Simulation summary

α-Ta5Si3 (I4/mcm) by vdW-DF3-opt2 → a-axis length 6.529 Å, unit-cell parameter c 11.869 Å; vs lab value: a = 9.86, c = 5.05 Å (tetragonal)
Cs2NaBiCl6 (Fm-3m) by PBE → volume per atom 33.8 A^3/atom; vs lab value: volume 31.87 Å³/atom (298 K, diffraction)
orthorhombic EuMnO3 by PBE+U → compression modulus 143 GPa; vs lab value: bulk modulus 170 GPa (orthorhombic perovskite, 300 K, synchrotron powder XRD in diamond anvil cell)
Y3Ga5O12 (Ia-3d) by r²SCAN+D3 → volume per atom 11.5 A^3/atom; vs lab value: volume 11.55 Å³/atom (diffraction)